First-principles data

According to r2SCAN+rVV10, Ga2B2N3Sb (space group P3m1) has a crystallographic density Dx of 4.974 g/cc, a ⟨dNN⟩ of 1.930 Å, an a of 2.709 Å, a unit-cell edge length c of 17.06 Å and an average distance from the Sb site to its 3 nearest neighbors of 2.180 Å.

At the optB86b-vdW level, tetragonal AlCoNiTi (space group P4_2/mmc) (remark: doubtful: it includes the strain energy of another functional's geometry) shows a relative energy vs. F-43m ordering of 84.10 meV/atom.

According to BLYP, trigonal Cs2F6Ru (space group P-3m1) has a VRH shear modulus G of 7.48 GPa, a Hill Young's modulus EH of 20.01 GPa, a c11 of 36.71 GPa, a c12 of 17.91 GPa, a c13 of 13.74 GPa and a c33 of 25.75 GPa.

At the r2SCAN meta-GGA level, trigonal CrMo2N5W2 (space group P3m1) (at 15 gigapascals) shows a relative change in volume ΔV/V0 of -3.640 %.

According to r2SCAN+D3(BJ)-ATM, Y3ScO6 (space group R3) (+1.6% uniaxial strain along [0001], other dimensions held) (remark: doubtful) has a directionally averaged hole effective mass (harmonic mean) of 2.538 m_e.

At the r2SCAN meta-GGA level, trigonal Cr6SiSn (space group P-3) shows a calculated bandgap of 0.00 eV.

According to sX-LDA, O (space group P42/mnm) (at 8 GPa) (remark: doubtful: the result may have an error that comes from the set-up or the analysis) has an onset of the high-absorption region (α ≥ 10/μm) of 8.993 eV, a reflectance at 589 nm of 3.447 %, a real refractive index (589 nm) of 1.456 and a real refractive index (193 nm) of 1.548. When O2 (solid) at ambient pressure is measured, the refractive index is 1.25 (4 K).

According to vdW-DF2, monoclinic Fe3NiPtTi (space group Pm) (constrained to the MnFe3PtNi lattice) (remark: doubtful) has a net magnetization of 0.99 μ_B/atom.

According to OFR2, rhombohedral C2Y3 (space group R-3m) (constrained to the Y3O2 lattice) has a near-Fermi-level density of states (DOS, window half-width ≈ 0.2 eV) of 0.522 states/eV per atom.

At the PBEsol+DMFT level, rhombohedral NiS6Ti3 (space group R-3) shows a max. long-lived d moment (PM state) of 0.310 μ_B, a maximum instantaneous local moment of a d shell of 1.502 μ_B and a quasiparticle mass renormalisation of 1.455.

According to HSE06 hybrid DFT, trigonal Ca3HfMn2O9 (space group P-3m1) (constrained to the Sr3HfMn2O9 lattice) has a calculated bandgap of 3.15 eV.

According to r2SCAN meta-GGA, orthorhombic Cu3Pt (space group Pmm2) (uniaxially strained by -2% along [010]) has a cell volume per atom of 12.5 Å³/atom.

According to MGGAC, orthorhombic Ba2O3Zn (space group Immm) (uniaxially strained by +1% along [100]) (remark: doubtful) has a directionally averaged hole effective mass (harmonic mean) of 1.685 m_e.

According to r2SCAN meta-GGA, Ga6AlBN4As4 (space group P1) (+1.5% biaxial strain in the (001) plane) has an a of 6.815 Å, a unit-cell edge length b of 6.878 Å, a unit-cell edge length c of 7.019 Å, a crystallographic density Dx of 5.307 g/cc, a ⟨dNN⟩ of 1.988 Å and a shortest center-to-vertex distance in the Al coordination polyhedron of 1.864 Å.

At the DFT (PBEsol) level, orthorhombic B2Ni3 (space group Immm) (uniaxially strained by -2% along [001]) shows a cell volume per atom of 8.3 Å³/atom.

At the DFT (PBEsol) level, trigonal O49Zr27 (space group P3m1) (remark: doubtful: the cell isn't fully relaxed) shows a calculated bandgap of 0.00 eV.

According to r2SCAN meta-GGA, LiVPtZn (space group F-43m) has a calculated direct gap Eg,dir of 0.579 eV.

At the MACE-MPA-0 (machine-learned potential) level, Nb5Ni (space group Cmmm) (+2% uniaxial strain along [001]) shows a cell volume per atom of 17.1 Å³/atom. Experimentally, unstrained Nb5Ni (Fd-3m) has a volume of 16.44 Å³/atom (diffraction).

According to r2SCAN meta-GGA, Te2SeSO8 (space group Cm) (+0.5% uniaxial strain along [010]) has a cell volume per atom of 15.3 Å³/atom.

At the DFT-LDA level, monoclinic CdCu2SSe3Si (space group Cm) shows an effective mass of electrons of 0.08 m_e.

According to r2SCAN meta-GGA, monoclinic NiO6Sm2Zn (space group C2/m) has a net magnetization of 1.00 μ_B/atom.

At the SevenNet-0 (machine-learned potential) level, orthorhombic Ni3Sb2 (space group Ibam) (+1% (001) biaxial strain) shows an E(ε) − E(0) of 1.335 meV/atom and an average in-plane stress (tensile positive) of 1.279 GPa.

At the SevenNet-0 (machine-learned potential) level, gamma-MnS (space group P6_3mc) (at 6 gigapascals) (remark: not the ground state) shows a cell volume per atom of 13.7 Å³/atom. As measured, MnS (F-43m) at ambient pressure has a volume of 21.95 Å³/atom (diffraction).

At the DFT (PBEsol) level, trigonal Cd2P2Yb (space group P-3m1) shows a cell volume per atom of 21.0 Å³/atom.

At the HSE06 hybrid DFT level, trigonal CrKO6Te (space group P312) (at 5 gigapascals) shows a cell volume per atom of 13.5 Å³/atom.

At the r2SCAN meta-GGA level, orthorhombic Cr2IrO8Sb (space group Cmmm) (uniaxially strained by -1.5% along [001]) (remark: doubtful) shows an a of 6.393 Å, a unit-cell edge length b of 6.488 Å, a unit-cell edge length c of 6.049 Å, a crystallographic density Dx of 7.227 g/cc, a ⟨dNN⟩ of 1.955 Å and a shortest center-to-vertex distance in the Cr coordination polyhedron of 1.945 Å.

At the r2SCAN+D3(BJ) level, tetragonal AgO4Re (space group I4_1cd) (remark: doubtful) shows a directionally averaged hole effective mass (harmonic mean) of 7.566 m_e.

At the GW (G0W0 from HSE06) level, monoclinic La2NbO8Ta (space group C2) (-1.6% (100) biaxial strain) shows a calculated bandgap of 5.90 eV.

At the r2SCAN meta-GGA level, rhombohedral Cr2GaN (space group R3m) shows a net magnetization of 1.19 μ_B/atom.

According to r2SCAN+SOC, tetragonal K2PRb (space group P4/mmm) (P4/mmm atomic arrangement with 33% mixed pairs) (remark: doubtful: it includes the strain energy of another functional's geometry) has a relative energy vs. Fm-3m ordering of 320.8 meV/atom.

According to DFT (PBEsol), monoclinic AgCu2In5 (space group Cm) (ε_biax = -2.4% in the (001) plane, all other strains zero) has an E(ε) − E(0) of 12.48 meV/atom and an average in-plane stress (tensile positive) of -4.467 GPa.

According to HSE06 hybrid DFT, rhombohedral CdPb2S5Sn2 (space group R-3m) (+1% (0001) biaxial strain) has a calculated direct gap Eg,dir of 0.656 eV, an E(ε) − E(0) of 1.211 meV/atom and an average in-plane stress (tensile positive) of 0.927 GPa.